PET-OMATPES (a learned potential that was trained on r2SCAN), at its own relaxed structure and not DFT's predicts that antifluorite K2O (space group Fm-3m) has a volume of 21 Å³/atom. Experiment gives K2O (Fm-3m) a volume of 22.22 Å³/atom (diffraction).